First-principles data

compound, symmetry, system, expt., method, remark, result
(11-20)-oriented HgZnSSe surface, P3m1, 8.1-Å-thick slab, -, WC, -, EA 4.47 eV
Ge2SiN4, Pm, "Vac(Si)× (site 2 of 2), 42-atom supercell", -, DFT (LDA), "doubtful: the moment doesn't fit the electron count, so bands are partly filled on this k-mesh", total magnetization of the cell 3.889 Bohr magnetons; largest atomic spin magnetic moment 0.701 Bohr magnetons
InAlO3, Imma, "N(O) (3-fold site), N doping level: 8.33%", -, DFT-PBE, -, a 5.333 Å; b lattice parameter 7.668 Å; cell length c 5.109 Å; avg. dopant–NN distance (3 neighbors) 2.062 Å; per-atom volume change ΔV/V0 1.438 %
ilmenite-type LiAsO3, R-3, "N substituting for O, 1 in 24", -, DFT-PBEsol, -, theoretical energy gap between occupied and unoccupied states 1.111 eV
Ta3CN2, R32, "Bi(Ta), 1/12 substitution", -, r2SCAN+SOC, -, average DOS within approximately ±0.4 eV of the Fermi level 0.270 states/eV per atom
In2Ga2P3Sb, Pm, -, -, DFT-PBEsol, -, a 4.074 Å; b lattice parameter 8.265 Å; cell length c 5.852 Å; density 4.919 g/cc; average nearest-neighbor distance ⟨dNN⟩ 2.453 Å; mean separation ⟨d⟩ between antimony and its 4 closest neighbors 2.693 Å
scandium aluminate, R-3, -, -, MACE-MPA-0 (machine-learned potential), -, formation energy -3.37 eV/atom
(100)-oriented hafnium titanate surface, I-4m2, 7.8-Å-thick slab, "HfTiO4 (orthorhombic, Pbcn): optical gap 3.42 eV (film, annealed, indirect allowed transition, XPS Hf:Ti 0.38:0.62, optical absorption)", DFT-PBE, -, theoretical energy gap 2.96 eV
(100)-oriented alpha-cadmium sulfate surface, -, 6.6-Å-thick slab, -, DFT-HSE06, -, ionization potential 8.88 eV
ScCu2InO4, P-3m1, "Vac(Sc)×, 32-atom supercell", -, DFT-PBEsol, -, average nearest-neighbor outward relaxation at the defect site 0.224 Å; maximum host-atom displacement 0.240 Å
TaRu2Al, P4/mmm, -, -, SCAN, "doubtful: the average over energy may be far from the value at the Fermi level itself, and can even change the other way", average DOS within approximately ±0.4 eV of the Fermi level 0.207 states/eV per atom
GeSi2N4, P21/m, "O substituting for N (site 3 of 4), 1 in 16", -, DFT-PBEsol, -, substitution energy E_sub 0.02 eV
In2AlPAs2, Imm2, -, -, SCAN, -, CBM effective mass 0.07 mₑ
CoNiPd2, Pmm2, -, -, DFT-PBEsol, -, average DOS within approximately ±0.4 eV of the Fermi level 1.301 states/eV per atom; DOS spin polarization near EF -57.79 %; largest atomic spin magnetic moment 1.875 Bohr magnetons
(11-20)-oriented GaIn3As4 surface, R3m, 6.5-Å-thick slab, "bulk In0.75Ga0.25As (alloy, F-43m): band gap 0.57 eV (12 K, band-to-band photoluminescence peak)", HSE06+D3(BJ)-ATM, -, theoretical minimum direct band gap 1.341 eV
As4SeS5, -, freestanding sheet, -, DFT-PBEsol, -, EA 3.45 eV